Calculated properties

| crystal | symmetry | system | theory | result | experiment |
|---|---|---|---|---|---|
| Sc2BiTe | P63/mmc | - | r2SCAN | D_calc 6.68 g/cm³; formation energy with respect to competing phases 26 meV/atom; cohesive energy 4.24 eV per atom; density of states at the Fermi level 0.66 per eV per atom | - |
| Ag2NaF6 | C2/c | - | HSE06 | magnetization M 0.00 μB/atom | - |
| Al2O2(CO3) | Pbam | - | r²SCAN+rVV10 | volume 9.1 Å3/atom | - |
| In2AuZr2 | P-4m2 | - | r2SCAN | volume 22.4 Å3/atom | - |
| AgCoF5 | C2/c | - | r²SCAN+U | rigidity modulus 20 GPa; Young's modulus (Y) 51 GPa | - |
| Ag2RaF8 | I-4 | - | r2SCAN | magnetization M 0.00 μB/atom | - |
| Ca3Sn | Pm-3m | - | PBEsol | ΔH_f -0.48 eV per atom | - |
| Sn8Pd9NiHf7Sc | R3m | double counting: fixed, bands: r2scan, kelvin: 600 | r²SCAN+DMFT at 600 K with a fixed double counting, paramagnetic | E_g (DMFT, paramagnetic) 0.0 eV; DFT+DMFT mass enhancement factor 1.06; Sommerfeld coefficient γ per formula unit from DMFT 23.8 mJ/(mol K²); max. long-lived local moment m_z (DMFT, PM phase) 0.14 Bohr magnetons; largest equal-time local moment along one axis in DMFT 0.91 Bohr magnetons | - |
| GaFeMn2 | P4/mmm | - | r2SCAN | magnetization M 0.00 μB/atom | GaFeMn2 (tetragonal Heusler (D0_22-type), I4/mmm): saturation moment per atom 0.1775 μB (5 K, magnetometry) |
| PtCaH6 | P6_3mc | - | the RPA on a reaction (on r²SCAN's orbitals) | average E_des for full H2 desorption at the RPA level 0.40 eV per molecule | - |
| Ni4PSe2 | P-3m1 | - | r²SCAN+rVV10 | ΔH_f -0.42 eV per atom | - |
| Mg19P2N10Te | P6_3/mmc | - | r2SCAN | volume 14.2 Å3/atom | - |
| ZrAl2N3 | P6_3mc | - | r2SCAN | ΔH_f -1.44 eV per atom | - |
| CaSc2O4 (calcium scandate) | Pnma | (100)-oriented surface | r2SCAN | specific surface energy 1.33 J/m^2 | - |
| Bi2NiMnO6 (bismuth nickel manganese oxide) | C2/c | - | r²SCAN+U | volume 11.7 Å3/atom | - |
| Sc3CuO5 | P2_1/m | - | r2SCAN | ΔH_f -3.23 eV per atom | - |